Calculated properties

DFT-HSE06 predicts that LiBiPd2O4 [P4/nmm] has a calculated E_g^dir of 2.19 eV.

DFT-HSE06 predicts that Li2ZnGeO4 [Pmn21] has a calculated E_g^dir of 5.04 eV.

DFT-HSE06 gives YNb3S6 [R32] a calculated E_g^dir of 1.45 eV.

DFT-HSE06 gives Na2HfSe3 [P-31m] a calculated E_g^dir of 2.66 eV.

DFT-HSE06 predicts that RbF2 [I4/mmm] has a calculated E_g^dir of 4.04 eV and a calculated density of 3.04 g cm⁻³.

DFT-r2SCAN predicts that RbH [P63/mmc] has a calculated E_g^dir of 3.62 eV. In experiments on RbH (Fm-3m), the optical gap is 4.91 eV (at an unstated temperature, by optical transmission).

DFT-HSE06 predicts that NaBi3O4I2 [Amm2] has a calculated E_g^dir of 3.10 eV.

DFT-HSE06 gives HgIn2S4 [I-4] a calculated E_g^dir of 2.12 eV and a calculated density of 5.00 g cm⁻³. Measurements on HgIn2S4 (spinel, Fd-3m) find a density of 5.79 g/cm³. Measurements on HgIn2S4 (Fd-3m) find a smallest direct gap of 1.75 eV (optical reflection).

DFT-HSE06 gives Li2Zn2SiTe5 [C2] a calculated E_g^dir of 2.46 eV.

DFT-r2SCAN gives TlPb2Nb3O10 [P3m1] a calculated E_g^dir of 1.43 eV.

DFT-HSE06 predicts that KSb3O4Cl2 [Amm2] has a calculated E_g^dir of 3.26 eV.

DFT-HSE06 predicts that orthorhombic CaCl2 [Pnnm] has a calculated E_g^dir of 7.03 eV. Experiment gives CaCl2 (Pnnm) a band gap of 10.5 eV (single crystal, XPS and quantum yield).